{"compound": "FeS", "system": "two-dimensional structure, in-plane uniaxial ε = +1.5%, ⊥ shortest lattice translation", "method": "DFT (PBEsol)", "average DOS within approximately ±0.2 eV of the Fermi level [states/eV per atom]": 0.501, "strain energy Es [meV per atom]": 0.649, "uniaxial stress as force per unit width (positive for tension) [N/m]": 0.655}
{"compound": "Ba2PbSnO6", "space_group": "P4/mmm", "method": "DFT (r2SCAN)", "remark": "doubtful", "average DOS within approximately ±0.2 eV of the Fermi level [states/eV per atom]": 0.025}
{"compound": "CoMoS2Se2", "system": "two-dimensional structure, in-plane uniaxial ε = +1.5%, ⊥ shortest lattice translation", "method": "DFT (PBEsol)", "average DOS within approximately ±0.2 eV of the Fermi level [states/eV per atom]": 0.566, "spin polarization near the Fermi level [%]": 53.32, "largest atomic spin magnetic moment [μ_B]": 0.732}
{"compound": "delta-TaN", "space_group": "Fm-3m", "method": "DFT-LDA", "remark": "doubtful", "average DOS within approximately ±0.2 eV of the Fermi level [states/eV per atom]": 0.370}
{"compound": "TaVCN", "space_group": "R3m", "system": "on the lattice of TaNbCN", "method": "revTPSS", "average DOS within approximately ±0.2 eV of the Fermi level [states/eV per atom]": 0.497, "⟨vF⟩ [10⁵ m/s]": 4.142}
{"compound": "Pb2CaFeO4", "space_group": "Pmmm", "method": "PBE+U", "average DOS within approximately ±0.2 eV of the Fermi level [states/eV per atom]": 0.070, "spin polarization near the Fermi level [%]": 40.86, "largest atomic spin magnetic moment [μ_B]": 3.562}
{"compound": "Li2AuAgSn2", "space_group": "P-6m2", "method": "rSCAN", "average DOS within approximately ±0.2 eV of the Fermi level [states/eV per atom]": 0.252}
{"compound": "Ni", "method": "PBE+SOC", "average DOS within approximately ±0.2 eV of the Fermi level [states/eV per atom]": 1.579, "⟨vF⟩ [10⁵ m/s]": 2.897, "largest atomic spin magnetic moment [μ_B]": 0.621, "experiment": "ordered moment 0.62 μB (for Ni, neutron scattering)"}
{"compound": "Ba2NbPbO6", "space_group": "P4/mmm", "method": "vdW-DF-C09", "average DOS within approximately ±0.2 eV of the Fermi level [states/eV per atom]": 0.086}
{"compound": "Ni2PCl", "space_group": "P3m1", "method": "revTPSS", "average DOS within approximately ±0.2 eV of the Fermi level [states/eV per atom]": 0.933, "⟨vF⟩ [10⁵ m/s]": 1.431, "spin polarization near the Fermi level [%]": -59.22, "largest atomic spin magnetic moment [μ_B]": 0.646}
{"compound": "HfZrMo2N4", "space_group": "Pmm2", "system": "+2% isotropic strain within the (001) plane", "method": "PBE+SOC", "average DOS within approximately ±0.2 eV of the Fermi level [states/eV per atom]": 0.309}
{"compound": "NiAg2Al3", "space_group": "P4/mmm", "system": "-1.5% isotropic strain within the (001) plane", "method": "RPBE", "average DOS within approximately ±0.2 eV of the Fermi level [states/eV per atom]": 0.309}